When triclinic Sr4AsP11 in P1 is calculated with HSE06, the theoretical min. direct gap is 2.165 eV.

When trigonal SrSbAsO6 in P312 is calculated with LAK, the enthalpy of formation is -2.10 eV/atom.

When trigonal Sn2NiCo in P-3m1 is calculated with PET-OMat-S (machine-learned potential), the arithmetic mean of the Voigt and Reuss shear moduli is 43.43 GPa, the E_VRH is 115.3 GPa, the single-crystal elastic constant C11 is 148.2 GPa, the single-crystal elastic constant C12 is 101.3 GPa, the single-crystal elastic constant C13 is 81.22 GPa and the single-crystal elastic constant C33 is 181.2 GPa.

When cubic Ni7Ge in Fm-3m (under biaxial strain of +3.6% in the (001) plane) is calculated with HSE06 (remark: doubtful), the elastic strain energy is 3.963 meV/atom and the mean biaxial stress (tension positive) is 3.076 GPa.

We ran LDA on orthorhombic InCu4Pd in Cmmm and found that its average DOS within approximately ±0.4 eV of the Fermi level is 0.346 states/eV per atom.

When trigonal Sn2Ge5Si in P3m1 (uniaxial [0001] strain of -3%) is calculated with GFN1-xTB (tight binding) (remark: without LO-TO splitting), the highest optical phonon frequency at Γ is 392 cm^-1.

When orthorhombic PtIrSr2CN in F222 is calculated with HISS (remark: doubtful: the cell and its end members may not have kept one structure), the formation energy referenced to the Pmmm phases of Sr2IrPtN2 and Sr2IrPtC2 is -68.34 meV/atom.

We ran r2SCAN on trigonal GaB2NP2 in P3m1 (remark: doubtful) and found that its direction-averaged lattice contribution to the thermal conductivity at room temperature is 126.8 W/m-K, its lattice thermal conductivity parallel to c (300 K) is 76.19 W/m-K and its lattice thermal conductivity (κxx + κyy + κzz)/3 at room temperature with one isotope per element is 137.9 W/m-K.

When orthorhombic Ga2BAs3 in Imm2 is calculated with HISS, the V/N is 19.1 Å3/atom.

We ran HSE06 on wurtzite ZnTe in P63mc (-0.75% biaxial strain in the (10-10) plane) and found that its theoretical min. direct gap is 2.304 eV. Experiment gives ZnTe (P63mc) a band gap of 2.3 eV (nanostructure, micro-photoluminescence of single nanowires at room temperature).

We ran evGW@r2SCAN on stannite-type ZnAg2GeSe4 and found that its theoretical energy band gap is 0.80 eV.

When tetragonal Li4Au in I4/mmm is calculated with MS-B86bl, the theoretical energy band gap is 0.00 eV.

We ran PBEsol on triclinic InZnCsBr5Cl in P1 and found that its bulk modulus B is 16 GPa.

We ran PET-OMAD-S (machine-learned potential) on orthorhombic Zr2Si3 in Fdd2 and found that its V/N is 16.2 Å3/atom.

When orthorhombic B2NAs in Pmn21 (keeping the B2NP lattice) is calculated with MS2, the theoretical energy band gap is 0.00 eV.

When beta-TaNO in P21/c (under biaxial strain of +0.8% in the (010) plane) is calculated with PBE0+SOC, the theoretical energy band gap is 3.86 eV. Experiment gives unstrained TaNO (P21/c) a band gap of 2.5 eV.

When RbFeF6 in R-3m is calculated with RS-DDH, the magnetic moment is 0.38 μB/atom.

We ran PET-OMAD-S (machine-learned potential) on trigonal GaSbNP in P3m1 and found that its V/N is 18.4 Å3/atom.

We ran PBEsol on orthorhombic TiZr2NbN4 in Pmm2 and found that its V/N is 10.8 Å3/atom.

We ran rVV10 on BiInSe3 in R3m and found that its V/N is 28.2 Å3/atom.

We ran PBEsol on tetragonal SnGe3Pb6 in I-4m2 (remark: without LO-TO splitting) and found that its highest optical phonon frequency at Γ is 179 cm^-1.

When cubic AgRu in Pm-3m is calculated with r2SCAN, the V/N is 15.3 Å3/atom.

We ran DD-RSH-CAM on rhombohedral BiMgCaI in R-3m and found that its theoretical min. direct gap is 2.627 eV.

We ran SevenNet-l3i5 (machine-learned potential) on tetragonal In3CuAs2S2 in P-4m2 and found that its bulk modulus B is 58 GPa.